Compound; Space group; System; Theory; Remark; Result; experiment
Cs4FeO3; P-1, No. 2; neutral interstitial oxygen (O_i), 32-atom cell, chemical potentials of the pure elements; r2SCAN+rVV10; doubtful: it includes the strain energy of another functional's geometry; E_form -3.10 eV; -
Cu2CdSiS2Te2; Fmm2; -; r²SCAN; -; formation energy from the elements -0.39 eV per atom; -
NiZnGa; P4_2/mmc, No. 131; iron dopant on a nickel site (Fe_Ni), dopant: Fe, 25%; r²SCAN; -; "unit-cell edge length a 4.123 Å; c-axis lattice parameter 5.200 Å; mean dopant–neighbour distance over the 10 closest atoms 2.457 Å; relative variation of the volume per atom 0.013 %"; -
MgScCu2Ga2; P-3m1, No. 164; -; HSE06; -; electronic density of states near the Fermi level (within about 0.4 eV) 0.344 states/eV per atom; -
NiCuS4; -; Cl substituting for S (site 2 of 2) in a sheet, 1 in 24; PBEsol; -; electronic density of states near the Fermi level (within about 0.4 eV) 0.441 states/eV per atom; -
MgMoPd6; P4/mmm; neutral Mo-on-Pd antisite (next to 2 Mg, 2 Mo and 8 Pd), 32-atom cell; mTASK; -; electronic density of states near the Fermi level (within about 0.4 eV) 0.529 states/eV per atom; -
Zr4Cd2O; P-1, No. 2; -; HSE12s; -; computed bandgap energy 0.00 eV; -
Mg2In7; P-31m, No. 162; (0001) surface, slab thickness = 21.9 Å; LDA; doubtful: the k-mesh, or the interpolation on it, may be too coarse; work function φ 4.23 eV; -
La3Ir2PtSn3; P-62m, No. 189; (10-10) surface, slab thickness = 13.0 Å; HSE06; -; computed bandgap energy 0.00 eV; -
Cd3STe2; P3m1, No. 156; neutral cadmium vacancy (V_Cd) (site 5 of 6), 48-atom cell, chemical potentials of the pure elements; LDA; doubtful; E_form 2.12 eV; -
Mg4PtPdGe2; P-6m2, No. 187; (11-20) surface, slab thickness = 6.6 Å; r²SCAN; -; electronic density of states near the Fermi level (within about 0.2 eV) 0.422 states/eV per atom; -
HfTiNi2Si2; Pmn21; -; SevenNet-0 (machine-learned potential); -; lowest ω_opt(Γ) (< 0 if imaginary) 91.54 cm⁻¹; -
Cu3AuInSb; R3m, No. 160; -; PBEsol; -; cell volume per atom 16.4 Å³ per atom; -
Ga3Al4P4As3; R3m, No. 160; sulfur dopant on a phosphorus site (S_P) (site 2 of 4), sublattice concentration 1/12; r²SCAN; doubtful; "M_tot per cell 0.266 μB; max. atomic spin moment m_s 0.018 μB"; -
Mg15Si; P-6m2, No. 187; neutral magnesium vacancy (V_Mg) (site 2 of 5), cell size N_atoms = 48; TM; -; electronic density of states near the Fermi level (within about 0.4 eV) 0.404 states/eV per atom; -
La2IrRu2Ni; C2/m, No. 12; -; SevenNet-l3i5 (machine-learned potential); -; "aggregate shear-wave velocity V_S 1.673 km/s; elastic Debye temperature θ_D 211.9 K"; -
AgAl; P2_1/m, No. 11; (001) surface, slab thickness = 6.6 Å; r²SCAN; doubtful; electronic density of states near the Fermi level (within about 0.2 eV) 0.235 states/eV per atom; -
LaPtInGa2; P4/nmm, No. 129; (100) surface, slab thickness = 6.6 Å; HSE06; -; electronic density of states near the Fermi level (within about 0.2 eV) 0.430 states/eV per atom; -
Hf2Zr2NbS10; P-3m1, No. 164; neutral sulfur-on-zirconium antisite (S_Zr), cell size N_atoms = 45; rVV10; -; electronic density of states near the Fermi level (within about 0.4 eV) 0.231 states/eV per atom; -
Ba2GaSnAs; P2_1/m, No. 11; (100) surface, slab thickness = 22.6 Å; r²SCAN; -; E_vac − E_VBM 2.88 eV; -
La4YSe5; I4/mmm, No. 139; tellurium dopant on a selenium site (Te_Se) (next to 6 La), sublattice concentration 1/25; MACE-MPA-0 (machine-learned potential); -; substitutional energy 1.03 eV; -
NaO; Cmce; (110) surface, 6.4 Å film; HSE06; -; surface energy per unit area 0.56 J/m^2; -
RhSbSe; P2_13, No. 198; tin dopant on an antimony site (Sn_Sb), sublattice concentration 1/16; PET-OMAD-S (machine-learned potential); -; substitutional energy 0.19 eV; -
3C-aluminium nitride; -; -; PET-OMat-S (machine-learned potential); -; "longitudinal sound speed in the polycrystalline material 10.58 km/s; aggregate shear-wave velocity V_S 6.268 km/s; elastic Debye temperature θ_D 939.0 K"; "AlN (P63mc): transverse speed of sound = 6.396 km/s (single crystal, average of measured single-crystal elastic constants); AlN (wurtzite, P63mc): longitudinal speed of sound = 10127 m/s, Debye temperature = 962 K (for T < 300 K)"
W3MoCr2; P4/mmm; (110) surface, 8.6 Å film; HLE17; -; electronic density of states near the Fermi level (within about 0.2 eV) 1.003 states/eV per atom; -
Ni2AgCuIn2; P3m1, No. 156; (11-20) surface, slab thickness = 4.3 Å; LDA; -; surface energy per unit area 1.36 J/m^2; -
Ag12Zn3Sn; P4/mmm, No. 123; neutral zinc-on-silver antisite (Zn_Ag) (site 5 of 5), 32-atom cell, chemical potentials of the pure elements; SG4; doubtful: it includes the strain energy of another functional's geometry; E_form 0.05 eV; -
PdSe6I2; -; sheet; LDA; -; E_vac − E_VBM 5.45 eV; -
Ta3Se4; P63/m; (11-20) surface, 10.0 Å film; SCAN+rVV10; -; computed bandgap energy 0.00 eV; -
SrLaF5; P4/mmm, No. 123; -; HSE06+BSE; doubtful; "ground-state direct-exciton binding energy 1.587 eV; lowest bright exciton energy 6.214 eV; refractive index at 589 nm including excitonic effects 1.607"; -
ytterbium pyrosilicate; -; (110) film, slab thickness of about 11 Å; r²SCAN; 4f levels left out; E_vac − E_VBM 6.82 eV; -
CuMn4GaSe8; I-4m2; neutral Se vacancy (next to 1 Cu and 3 Mn), 28-atom cell; HISS; -; "M_tot per cell 33.98 μB; max. atomic spin moment m_s 4.356 μB"; -